First-principles data

PBEsol gives KO3Br (P21/m) a lowest zone-centre optic mode frequency (negative when imaginary) of 45.23 1/cm, an average ε_∞ of 2.605 and a static refractive index n(0) averaged over directions of 1.614. Measurements on KO3Br (R3m) find a refractive index of 1.678 (powder, at 589 nm, in the basal plane, grain immersion).
EAM (force field) predicts that CoAg (P4/nmm) has a lowest zone-centre optic mode frequency (negative when imaginary) of 94.31 1/cm.
PET-OMat-S (machine-learned potential) gives Mo2NiCuAl6 (Amm2) a lowest zone-centre optic mode frequency (negative when imaginary) of 66.36 1/cm.
PBEsol gives Mg2Co3Ga (R-3m) a lowest zone-centre optic mode frequency (negative when imaginary) of 145.7 1/cm.
PBEsol predicts that Pd3NiZn2 (P4/mmm) has a lowest zone-centre optic mode frequency (negative when imaginary) of 102.0 1/cm.
EAM (force field) predicts that Ti4CuAl5 (P4/mmm) has a lowest zone-centre optic mode frequency (negative when imaginary) of 42.79 1/cm.
PBEsol predicts that Sr2CuGe (R3m) has a lowest zone-centre optic mode frequency (negative when imaginary) of 78.45 1/cm.
MACE-MPA-0 (machine-learned potential) predicts that SnGe3Si6 (Imm2) has a lowest zone-centre optic mode frequency (negative when imaginary) of 54.63 1/cm.